Simulation summary

At the DFT-PBEsol level, FeCoSi<sub>4</sub> (R-3m) (at p = 5 GPa) shows a volume of 12.4 Å³/atom.

At the DFT (r2SCAN) level, W<sub>2</sub>Mo (Cmme) (+1.2% isotropic strain within the (001) plane) shows a volume of 16.1 Å³/atom.

At the DFT (r2SCAN) level, ordered Ga<sub>0.5</sub>Al<sub>0.5</sub> (C2/m) shows a volume of 16.5 Å³/atom.

According to r2SCAN+D3(BJ)-ATM, ZnCl2 (R-3m) has a volume of 21.2 Å³/atom. When ZnCl2 (P21/c) is measured, the volume is 25.10 Å³/atom (diffraction).

According to DFT-PBEsol, YInN2 (P4/mmm) (-2% biaxial strain in the (001) plane) has a volume of 13.2 Å³/atom.

According to DFT-PBE, nickeline (NiAs) (input structure in space group P63/mmc) has a volume of 14.5 Å³/atom. Experiment gives it a volume of 14.07 Å³/atom (diffraction).

According to PET-OMat-S (machine-learned potential), Sr<sub>2</sub>GaAl<sub>2</sub>Ge (Pmm2) (-0.75% isotropic strain within the (100) plane) has a volume of 26.1 Å³/atom.

At the DFT-PBEsol level, AgTaO<sub>3</sub> (Pm-3m) shows a volume of 12.4 Å³/atom. Experiment gives AgTaO3 (R3c) a volume of 12.10 Å³/atom (diffraction).

According to DFT-PBE, Cd<sub>3</sub>HgZn<sub>2</sub>Se<sub>6</sub> (Cm) has a volume of 27.8 Å³/atom.

According to DFT-PBEsol, cubic perovskite BiAlO3 (Pm-3m) (at 8 GPa) has a volume of 10.2 Å³/atom.

At the PET-OMAD-S (machine-learned potential) level, ordered In<sub>0.75</sub>Al<sub>0.25</sub>P (R3m) shows a volume of 24.1 Å³/atom.

At the SevenNet-0 (machine-learned potential) level, VTi3Si2Ge2 (Pm) (-1.2% biaxial strain in the (010) plane) shows a volume of 14.9 Å³/atom.

At the PET-OMat-S (machine-learned potential) level, FeCo<sub>2</sub>Pt (Pmm2) (+2.4% strain applied along the [010] axis) shows a volume of 12.6 Å³/atom.

At the DFT (r2SCAN) level, hexagonal GeO<sub>2</sub> shows a volume of 13.6 Å³/atom. Experiment gives it a volume of 13.53 Å³/atom (diffraction).

According to PET-OMat-S (machine-learned potential), ordered In<sub>0.5</sub>Al<sub>0.5</sub>As<sub>0.5</sub>Sb<sub>0.5</sub> (P3m1) has a volume of 29.9 Å³/atom.

According to CHGNet 0.3.0 (machine-learned potential), WC-type MoP (-2.25% isotropic strain within the (0001) plane) has a volume of 14.3 Å³/atom. When unstrained MoP (P-6m2) is measured, the volume is 14.35 Å³/atom (diffraction).